Computed values

Task: estimate the PBEsol result for fluorite-type CoSi2 (Fm-3m) (+1% biaxial strain in the (001) plane).
Answer: volume per atom 12.6 Å³ per atom
When unstrained CoSi2 (Fm-3m) is measured, the volume is 12.87 Å³/atom (diffraction).

Task: estimate the PBEsol result for cubic iron palladium (FePd) (Pm3̄m, cubic) (at 4.5 GPa) (remark: not the ground state).
Answer: volume per atom 13.2 Å³ per atom

Q: What does PET-MAD-S 1.6 (machine-learned potential) give for MgGeN2 (R3m)?
A: The volume per atom is 11.9 Å³ per atom.

Q: What does PBEsol give for Li2AuIn (F-43m)?
A: The volume per atom is 16.6 Å³ per atom.
In the lab, it shows a volume of 16.90 Å³/atom (diffraction).

Task: estimate the PBEsol result for rhombohedral manganese orthotellurate (Mn₃TeO₆) (R3̄, rhombohedral) (+0.5% uniaxial strain along [11-20]).
Answer: volume per atom 12.0 Å³ per atom
When unstrained Mn3TeO6 (R-3) is measured, the volume is 12.11 Å³/atom (293 K, diffraction).

Q: What does SevenNet-0 (machine-learned potential) give for orthorhombic Pb₂SnTiO₆ (lead tin titanium oxide) (Pmm2, orthorhombic)?
A: The volume per atom is 15.1 Å³ per atom.

Q: What does MACE-MPA-0 (machine-learned potential) give for orthorhombic HfTi₃Se₅O₃ (Pmm2, orthorhombic)?
A: The volume per atom is 20.1 Å³ per atom.

Task: estimate the PBEsol result for ScGaAl2O6 (R3).
Answer: volume per atom 9.4 Å³ per atom

Task: estimate the PBEsol result for tetragonal ordered Ba₀.₅Sr₀.₂₅Ca₀.₂₅TiO₃ (I4/mmm, tetragonal) (-3% biaxial strain in the (110) plane).
Answer: volume per atom 11.6 Å³ per atom

Q: What does PBEsol give for tetragonal Cd₃BN₃ (P4/mmm, tetragonal)?
A: The volume per atom is 13.2 Å³ per atom.

Task: estimate the PBE+U result for tetragonal RbK₂MnF₅ (rubidium potassium manganese fluoride) (P4/mbm, tetragonal).
Answer: volume per atom 19.3 Å³ per atom

Q: What does PBE give for L10 NiCu (P4/mmm)?
A: The volume per atom is 11.4 Å³ per atom.